Simulation summary

[PET-OMat-S (machine-learned potential)] Ni3PdSi2 in P-3m1: atomic volume = 11.9 Å³ per atom
[GGA-PBEsol] MnRuKAs2 in I-4m2: computed VBM–CBM gap = 0.00 eV
[SevenNet-0 (machine-learned potential)] Bi2GaTl in P4/mmm: formation energy per atom = 0.06 eV per atom
[PET-OMat-S (machine-learned potential)] VMnAg5 in Cm (remark: not the ground state): atomic volume = 17.1 Å³ per atom
[WC] Mn2SrAs2 in P-3m1, nonmagnetic calculation: computed VBM–CBM gap = 0.00 eV
[r²SCAN] Ni7PdGe4Si4 in Pm, (001) plane strained biaxially by +1.5%: atomic volume = 13.2 Å³ per atom
[optB88-vdW] rorisite (CaFCl): average electron effective mass = 0.71 m_e
[SevenNet-0 (machine-learned potential)] Ti2CN in P4/mmm, on the lattice of Zr2CN: C44 = 90.35 GPa, isotropic Poisson ratio (VRH) = 0.201, vL (polycrystal) = 6.587 km/s, transverse sound velocity vt of the polycrystalline aggregate = 4.030 km/s, Debye temperature derived from elastic moduli = 566.9 K [experiment: unstrained Ti2CN (alloy, Fm-3m): Poisson's ratio = 0.17 (sound velocity)]
[PET-MAD-S 1.6 (machine-learned potential)] VTiSi2 in R-3m: atomic volume = 15.2 Å³ per atom
[GGA-PBEsol] SiTi in I-4m2 (remark: doubtful): mean nearest-neighbour (NN) spacing = 2.491 Å, length of lattice vector a = 4.797 Å
[PET-OMat-S (machine-learned potential)] VZrHfN3 in P3m1: C44 = 167.4 GPa, isotropic Poisson ratio (VRH) = 0.262, vL (polycrystal) = 6.676 km/s, transverse sound velocity vt of the polycrystalline aggregate = 3.791 km/s, Debye temperature derived from elastic moduli = 564.9 K
[MEAM (force field)] CuCo in Pmm2, (001) plane strained biaxially by -1.5%: atomic volume = 11.5 Å³ per atom
[PET-OMAD-S (machine-learned potential)] Ta3Nb3Ge2 in R32, +0.75% uniaxial strain along [0001]: E_strained − E_unstrained = 0.466 meV per atom, tension-positive uniaxial stress = 1.178 GPa
[WC] CuNi in Pm-3m: net magnetic moment μ = 0.08 Bohr magnetons per atom
[PET-OMat-S (machine-learned potential)] cubic LaAlO3 in Pm-3m, -1% uniaxial strain along [001]: atomic volume = 11.0 Å³ per atom [experiment: unstrained LaAlO3 (Pm-3m): volume = 11.11 Å³/atom (diffraction)]
[PET-OMAD-S (machine-learned potential)] Sn2CuAu in P-3m1, ε_[1-100] = +0.75%, uniaxial: atomic volume = 20.3 Å³ per atom
[GGA-PBEsol] wurtzite gallium monophosphide in P63mc: transverse sound velocity vt of the polycrystalline aggregate = 3.551 km/s, Debye temperature derived from elastic moduli = 431.4 K [experiment: GaP (F-43m): transverse speed of sound = 3.75 km/s; GaP (zincblende, F-43m): Debye temperature = 460 K (300 K)]
[HSE06@PBE] Sr2ZnMoO6 in Fm-3m, -3% biaxial strain in the (110) plane, other dimensions held: computed VBM–CBM gap = 3.94 eV [experiment: unstrained Sr2ZnMoO6 (I4/m): band gap = 2.7 eV (powder, diffuse reflectance)]
[GGA-PBEsol] Mn3W2Si in P63/mmc, ε_[0001] = -3.6%, uniaxial: length of lattice vector a = 4.782 Å, cell length c = 7.372 Å, density ρ = 12.75 g/cm³, mean nearest-neighbour (NN) spacing = 2.434 Å, smallest first-neighbour distance of silicon = 2.331 Å, d_max from Si to its first coordination shell = 2.331 Å
[GGA-PBEsol] Sb2SeTe2, sheet (remark: doubtful): electron affinity = 4.15 eV
[GGA-PBE] germanium(II) selenide (GeSe), freestanding sheet, with the lattice vectors of GeTe: electron affinity = 4.53 eV
[GGA-PBEsol] CrYGe2 in Cmcm: formation energy per atom = -0.32 eV per atom
[r2SCANh] tetragonal perovskite lead(II) titanate, (001) plane strained biaxially by +2%: computed direct gap Eg,dir = 4.032 eV
[PBE+D3(BJ)] HfCdBr6 in R3: lowest zone-center optical phonon frequency (negative if imaginary) = 37.01 1/cm, mean electronic dielectric constant ε∞ = 4.168, directionally averaged long-wavelength refractive index = 2.042, ne − no = -0.172
[GGA-PBEsol] Mn4TaSc in P-6m2, (0001) plane strained biaxially by +1.6%: perpendicular strain ε⊥ along the (0001) normal = -1.561 %
[DFT-LDA] Ti6CN5 in P2/m, ε_[010] = +3%, uniaxial (remark: doubtful: the average over energy may be far from the value at the Fermi level itself, and can even change the other way): density of states within about 0.4 eV of the Fermi energy = 0.404 states/eV per atom
[GGA-PBEsol] ZrHfSi2O8 in I-4m2, +4.5% biaxial strain in (001), no Poisson relaxation: mean nearest-neighbour (NN) spacing = 1.762 Å, smallest first-neighbour distance of zirconium = 2.247 Å, d_max from Zr to its first coordination shell = 2.257 Å
[LAK] Ti2HfPb3O9 in P4mm: atomic volume = 13.7 Å³ per atom
[SevenNet-l3i5 (machine-learned potential)] Cu3Co in Fm-3m (remark: not the ground state): C11 = 138.7 GPa, C12 = 156.7 GPa, C44 = 92.98 GPa
[optB88-vdW] NbVO4 in I-4m2 (remark: doubtful: it includes the strain energy of another functional's geometry): total energy with respect to the P21/c structure = 52.70 meV per atom
[rSCAN] 2H-zinc monoselenide, +1.5% biaxial strain in (0001), no Poisson relaxation: E_strained − E_unstrained = 4.133 meV per atom, mean biaxial stress (tension positive) = 2.237 GPa
[GGA-PBEsol] ordered Cd0.8Zn0.2Te in Cm: computed direct gap Eg,dir = 0.738 eV [experiment: Cd0.8Zn0.2Te (alloy, F-43m): band gap = 1.57 eV (300 K, optical transmission cut-on)]